Computed values

compound  symmetry  case  method  remark  result  experiment
In4PN3  P-43m  -  DFT (LDA)  -  bulk modulus 118 GPa  -
La2CoTiO6  Fm-3m  -  DFT-HSE06  -  largest spin moment on one atom 0.919 μB  La2CoTiO6 (P21/c): ordered moment = 2.88 μB (for Co, 1.5 K, neutron powder diffraction)
InScN2  Cm, no. 8  -2.25% uniaxial strain along [010]  DFT-PBE  -  longest distance from In to its first shell of neighbours 2.383 Å; mean transverse strain 0.537 %  -
V2MnCrO7  C2, no. 5  -  DFT-r2SCAN  -  magnetic moment 0.82 μB/atom  -
GaScY2N4  R-3m, no. 166  -4.5% uniaxial strain along [1-100], other dimensions held  DFT-PBEsol  -  calculated smallest direct gap 1.075 eV  -
SnAu2S3  Cc, no. 9  -  SCAN  -  calculated smallest direct gap 1.403 eV  -
GaTaP  P-62m, no. 189  +1.5% uniaxial strain along [0001], other dimensions held  MACE-MPA-0 (machine-learned potential)  -  energy relative to the unstrained cell 2.526 meV/atom; uniaxial stress, positive in tension 3.356 GPa  -
Mg2Co3Pd3C2  P-4m2  on the lattice of Mg2Co3Ni3C2  DFT-PBEsol  -  calculated band gap 0.00 eV  -
MgScLuO4  I4mm  -  DFT-HSE06  -  calculated band gap 4.22 eV  -
moly disulfide (MoS2)  -  two-dimensional (2D) nanosheet  PET-OMat-S (machine-learned potential)  -  lowest optical phonon at the zone centre (negative if imaginary) 274.6 cm⁻¹  -
In2TeS  Fmmm, no. 69  +1.6% uniaxial strain along [001], other dimensions held  DFT-r2SCAN  -  calculated band gap 0.29 eV  -
AlAgTl4H8  Cmmm, no. 65  -  PET-MAD-S 1.6 (machine-learned potential)  -  lowest optical phonon at the zone centre (negative if imaginary) -381.9 cm⁻¹  -
PbCsCl2Br perovskite  P4/mmm, no. 123  -3% uniaxial strain along [100], other dimensions held  GW (G₀W₀@PBE)  -  calculated band gap 2.44 eV  unstrained PbCsCl2Br (alloy, Pnma): band gap = 2.88 eV
DyNi2Si2  I4/mmm  -  AM05+U  doubtful: the cells may be in different spin or electronic states, so their differences needn't come from the stated change  density of states within about 0.2 eV of the Fermi level 0.606 states/eV per atom; spin polarisation near the Fermi level -4.71 %; largest spin moment on one atom 4.988 μB  -
CdAuSi8  Cmmm, no. 65  -  DFT-PBEsol  -  volume 18.0 Å³/atom  -
In2Co6Mn3Sb  P-3m1, no. 164  -  DFT-r2SCAN  -  largest spin moment on one atom 3.480 μB  -